Simulation summary

With PBE+D3(BJ), we obtain for Zn₂PCl [P3m1] (-1.2% (0001) biaxial strain) a volume of 21.7 Å³ per atom.
With PET-MAD-S 1.6 (machine-learned potential), we obtain for Sn (tin) [Fm-3m] a volume of 27.2 Å³ per atom. Measurements on Sn (I41/amd) find a volume of 27.06 Å³/atom (298 K, diffraction).
With PBE, we obtain for LaYAl2O6 [R32] a volume of 10.9 Å³ per atom.
Calculations on ordered Sn₀.₅Si₀.₅Pb₂ [P3m1] with optB88-vdW yield a volume of 39.0 Å³ per atom.
Calculations on ordered Ba₀.₅Sr₀.₅InAs [Pm] with MACE-MPA-0 (machine-learned potential) yield a volume of 31.2 Å³ per atom.
Calculations on zinc-blende ZnS with r2SCAN+D3(BJ)-ATM+SOC yield a volume of 19.4 Å³ per atom. In experiments on it, the volume is 19.84 Å³/atom (diffraction).
Calculations on KYNiO₃ [Imm2] with PBEsol yield a volume of 12.7 Å³ per atom.
Calculations on SiC (silicon carbide) [P-6m2] (-1% [1-100] uniaxial strain) with GFN1-xTB (tight binding) yield a volume of 15.9 Å³ per atom. Experimentally, unstrained SiC (R3m) has a volume of 10.33 Å³/atom (diffraction).
With PBEsol, we obtain for K₂TaCl₆ (potassium hexachlorotantalate(IV)) [Fm-3m] (at p = 2 GPa) a volume of 23.8 Å³ per atom. Experiment gives K2TaCl6 (Fm-3m) at ambient pressure a volume of 27.72 Å³/atom (293 K, diffraction).
Calculations on Na₂Cd₃Te₄ [P-43m] with PBE+D3(BJ) yield a volume of 33.3 Å³ per atom.
With PBE, we obtain for NiGe (nickel germanide) [Pm-3m] a volume of 13.2 Å³ per atom. Measurements on NiGe (Pnma) find a volume of 13.40 Å³/atom (diffraction).
With AM05, we obtain for GePbCSn [Pmm2] a volume of 23.5 Å³ per atom.
Calculations on Ba2MgMoO6 [Fm-3m] with PBEsol yield a volume of 13.1 Å³ per atom.
Calculations on SnGe₄Si₇ [Cm] (+1.5% [010] uniaxial strain) with r2SCAN yield a volume of 22.2 Å³ per atom.
With MACE-MPA-0+D3(BJ) (machine-learned potential), we obtain for TiGeO₄ [F-43m] (at p = 1.5 GPa) a volume of 22.6 Å³ per atom.
With MACE-MPA-0 (machine-learned potential), we obtain for ordered Mg₀.₃₇₅Cd₀.₆₂₅O [P3m1] a volume of 15.2 Å³ per atom.
Calculations on RbAu (rubidium auride) [Pm-3m] with PBE yield a volume of 36.9 Å³ per atom. Experiment gives it a volume of 34.41 Å³/atom (293 K, diffraction).
With PBE, we obtain for FeNiGe2 [Pmc21] (-1.5% biaxial strain in the (001) plane) a volume of 13.4 Å³ per atom.
Calculations on Ba₃ZrTi₂O₉ [Amm2] with rigid-ion Morse (force field) (remark: doubtful) yield a volume of 13.5 Å³ per atom.
Calculations on V₇ZnO₁₂ [P-1] with PBE+U yield a volume of 10.6 Å³ per atom.
With PBE, we obtain for ordered Mg₀.₂Zn₀.₈Se₀.₂Te₀.₈ [Imm2] (+1.2% [001] uniaxial strain) a volume of 29.3 Å³ per atom.
With MACE-MPA-0 (machine-learned potential), we obtain for WC-type zirconium monotelluride a volume of 23.4 Å³ per atom. Experimentally, it has a volume of 23.63 Å³/atom (diffraction).
With Tersoff (force field), we obtain for ordered Si₀.₅Ge₀.₅ [Cm] a volume of 21.3 Å³ per atom.
With Stillinger-Weber (force field), we obtain for ordered CdS₀.₂₅Se₀.₅Te₀.₂₅ [P3m1] (-1% (0001) biaxial strain) a volume of 28.0 Å³ per atom.